Simulation summary

Within DFT (PBE), Ge3HfTi2O9 (space group P4mm) is found to have a hole effective mass m_h* harmonically averaged over directions of 0.801 m_e. PtSi (space group F-43m) was studied in rVV10, where its average volume per atom equals 20.5 Å³/atom. In the lab, PtSi (Pnma) shows a volume of 14.79 Å³/atom (diffraction). Li2VNbO6 (space group R3) was studied in DFT (PBE), where its calculated energy gap equals 2.57 eV. HgZnS2 (space group P3m1) (at 1 GPa) was studied in HSE06@PBE, where its calculated energy gap equals 1.49 eV. Within DFT (r2SCAN), ordered Ga0.5Al0.5Ni (space group Fm-3m) is found to have an average volume per atom of 11.8 Å³/atom. Within DFT (PBEsol), fluorite-type LuH2 is found to have a ρ of 9.611 g cm⁻³, an average distance from each atom to its closest neighbor of 2.149 angstrom, a length of lattice vector a of 4.964 angstrom and an average Lu-site bond length (8 nearest neighbors) of 2.149 angstrom. In the lab, it shows a density of 9.22 g/cm³ (fluorite) and a = 5.033 Å (fluorite type). Within DFT (r2SCAN), LaLuAl2O6 (space group I-42m) (uniaxial strain ε = +2.4% along [001]) is found to have a calculated E_g (direct) of 4.183 eV. Within DFT (PBEsol), HfGeZrTiO8 (space group I-4) (+2.4% biaxial strain in the (001) plane, other dimensions held) is found to have a m_e* of 2.62 m_e. Ba4BiSb (space group I4mm) ((001) in-plane biaxial strain of -3%) was studied in DFT (PBEsol), where its elastic strain energy equals 11.12 meV per atom and its average in-plane stress (tensile positive) equals -1.424 GPa. Li4Pd3AuPb4 (space group C222) was studied in SevenNet-0 (machine-learned potential) (remark: without LO-TO splitting), where its ω_max(Γ) equals 199 1/cm. Within DFT (PBE), alpha-NaAlO2 (uniaxial strain ε = -1% along [1-100]) (remark: doubtful) is found to have a hole effective mass m_h* harmonically averaged over directions of 1.065 m_e. Within DFT (r2SCAN), Pt2MgCoO4 (space group P2/m) is found to have a total magnetic moment per atom of 0.08 μ_B/atom.